Computed values

formula & space group & system & method & computed minimum direct band gap [eV] & experiment \\
\hline
CdTiO$_{3}$ & R3c & - & mBJ & 3.523 & CdTiO3 (Pnma): band gap 2.8 eV (powder, diffuse reflectance) \\
MgZnSn$_{2}$O$_{6}$ & R3 & at 4 gigapascals & HSE06@PBE & 4.028 & - \\
In3P2Sb & I-4m2 & - & PBE0 & 1.185 & - \\
GaAlO$_{3}$ & Cm & biaxially strained by +0.8% in the (001) plane & HSE06@PBE & 4.752 & GaAlO3 (alloy, R-3c): band gap 6.45 eV (film, XPS energy-loss onset) \\